Simulation summary

optB88-vdW predicts that cubic Laves phase ScCo₂ has a formation energy from the elements of -0.40 eV atom⁻¹. In the lab, it shows a formation enthalpy of -97.5 kJ/mol (give or take 0.022, by direct synthesis calorimetry). vdW-DF3-opt2 gives YB₆ (yttrium boride) (Pm-3m) a formation energy from the elements of -0.41 eV atom⁻¹. revTPSS gives zinc-blende CdSe (F-43m) a formation energy from the elements of -0.56 eV atom⁻¹. Measurements on CdSe (P63mc) find a formation enthalpy of -144.8 kJ/mol. HSE06, corrected for spin-orbit coupling gives Hf₃Ge₂ (hafnium germanide) (P4/mbm) a formation energy from the elements of -0.78 eV atom⁻¹. RPBE predicts that Heusler Ru₂TiSn has a formation energy from the elements of -0.53 eV atom⁻¹. BLYP gives Li₂Pt₃B (lithium platinum boride) (P4₃32) a formation energy from the elements of -0.68 eV atom⁻¹. HSE06, corrected for spin-orbit coupling predicts that Ga4SnSe7 (Pc) has a formation energy from the elements of -0.67 eV atom⁻¹. DFT-PBE predicts that spinel HgCr₂Se₄ has a formation energy from the elements of -0.45 eV atom⁻¹.